Calculated properties

BaZrF6 [R-3]
functional: r²SCAN
net magnetic moment μ: 0.00 μB per atom

Na2ZnGeO4 [I-4]
functional: r²SCAN+rVV10
theoretical band-gap energy: 3.21 eV

Cu2InY2 [P4/mbm, no. 127], element: H
functional: r²SCAN
mean binding energy of the H atoms taken up on filling: 0.69 eV

NaNbSe2 [P6_3/mmc, no. 194]
functional: HSE06+D3
atomic volume: 18.9 Å^3/atom
experimental value: volume 20.10 Å³/atom (diffraction)

Nb3S6Sc [P6_322, no. 182]
functional: r²SCAN
modulus of rigidity: 64.2 GPa
Young's modulus of elasticity: 157 GPa

Mn4S8Ta [R3m, no. 160]
functional: r²SCAN
remark: the magnetic order is undecided
net magnetic moment μ: 0.67 μB per atom

MgNbO3F [Pc]
functional: r²SCAN
formation energy per atom: -3.13 eV/atom

K6P3Tl [P1, no. 1]
functional: r²SCAN+rVV10
crystallographic density Dx: 2.75 g/cm^3
energy above the convex hull of competing phases: 57 meV/atom
cohesive energy: 2.21 eV/atom

CoGeO3 [Fdd2]
functional: r²SCAN+U
crystallographic density Dx: 5.67 g/cm^3

Rb2Se [Pnma]
functional: HSE06
theoretical band-gap energy: 2.74 eV

HgI2 [C2/m, no. 12]
functional: r²SCAN+D4
atomic volume: 41.4 Å^3/atom
experimental value: HgI2 (P42/nmc): volume 39.46 Å³/atom (diffraction)

EuH2O4Si [C2, no. 5]
functional: r²SCAN
atomic volume: 11.4 Å^3/atom

F6PaRb [Cmme, no. 67]
functional: r²SCAN+rVV10
crystallographic density Dx: 5.12 g/cm^3
energy above the convex hull of competing phases: -42 meV/atom
cohesive energy: 5.54 eV/atom

CuFe2S4Tl [P4_122, no. 91]
functional: r²SCAN+rVV10
atomic volume: 22.8 Å^3/atom

BrF7Si2 [Cm, no. 8]
functional: HSE06
theoretical band-gap energy: 6.73 eV

AsCs4I [P2_1/m, no. 11]
functional: HSE06
theoretical band-gap energy: 0.87 eV